Simulation summary

formula; space group; system; theory; computed E_gap [eV]; experiment
monoclinic ordered Mg0.2Zn0.8O; C2/m, No. 12; -; WC; 1.32; Mg0.2Zn0.8O (wurtzite, P63mc): band gap = 3.58 eV (film, 300 K, UV-Vis transmittance and reflectance)
tetragonal RhNb4; I4/m, No. 87; -; LDA; 0.00; -
AlB4P3As2; R3m; -; GFN1-xTB (tight binding); 0.47; -
monoclinic AlInTe3; P2_1/m, No. 11; [010]–[001] shear strain: +1.2%; mBEEF; 0.84; -